First-principles data

crystal, symmetry, case, functional, result, measured
TlLaSe2, Fd-3m, -, DD-r²SCANH with spin-orbit coupling, calculated band gap 2.30 eV, -
Ca2InNa, #225, -, r2SCAN, energy of formation -0.34 eV per atom, -
HgTe, P2/c, -, r2SCAN, calculated band gap 0.74 eV, HgTe (phase not stated): band gap = 0.0 eV (zero-gap material)
LiSn3Ti4, #188, -, PBE, density 6.10 g/cm³; energy above competing phases 59 meV/atom; cohesive energy 4.34 eV/atom; states at Fermi level 1.05 per eV per atom, -
Rh15Sm2, #166, -, PBE, volume 16.1 Å³ per atom, -
As2CsLu3Se2, #166, -, r²SCAN+rVV10, volume 26.4 Å³ per atom, -
EuF7HfLi, #63, -, "r²SCAN+U, with Eu²⁺ and U = 5 eV", band gap with the 4f electrons by r2SCAN+U 3.77 eV, -
NaAu(IO3)4, P1, -, PBE, net moment 0.00 μB per atom, -
LiMnNi2, #225, -, r2SCAN, largest atomic moment 3.46 μB; magnetisation 1.16 T; size of the spin polarisation at Fermi level 19 %; lead of parallel spins over the best other order 78 meV per magnetic atom, -
Na8P2Se, Immm, -, r2SCAN, electronic permittivity by r2SCAN 5.66, -
half-Heusler IrMnSb, #216, -, r2SCAN, shear modulus 47 GPa; Young's modulus 127 GPa, -
AlF6LiMg, #149, -, r2SCAN, energy of formation -3.71 eV per atom, -
AuHfKTe3, #63, -, r2SCAN, energy of formation -0.84 eV per atom, -
O4SrW, #121, -, HSE06, calculated least direct gap 6.25 eV; density 5.62 g/cm³; energy above competing phases 95 meV/atom, "O4SrW (tetragonal, I41/a): density = 6.372 g/cm³ (X-ray)"
PdZnAs, P-62m, -, r2SCAN, energy of formation -0.07 eV per atom, -
Cs2ScInBr6, Fm-3m, -, r²SCAN+rVV10, density 4.04 g/cm³; cohesive energy 3.51 eV/atom, -
MnNaO2, #11, -, r²SCAN+U+rVV10, volume 10.8 Å³ per atom, MnNaO2 (C2/m): volume = 10.70 Å³/atom (diffraction)
Ga2Pt4RhSi, #55, -, PBE, density 14.63 g/cm³; cohesive energy 5.30 eV/atom; states at Fermi level 0.34 per eV per atom, -
AuNa3Pb4, #111, -, r²SCAN+rVV10, density 6.61 g/cm³; cohesive energy 2.51 eV/atom; states at Fermi level 0.216 per eV per atom, -
GaIrOsZr, #216, -, r2SCAN, net moment 0.00 μB per atom, -
AlC4Ti3, #71, -, r2SCAN, net moment 0.00 μB per atom, -
ilmenite-type CuO3V, #148, -, PBE, volume 10.2 Å³ per atom, -
Fe2O5SrY, #123, -, r2SCAN, density 5.55 g/cm³; energy above competing phases 45 meV/atom; cohesive energy 5.82 eV/atom, -
B2BaO6Pt, #148, no spin, r²SCAN+U, density 5.97 g/cm³, -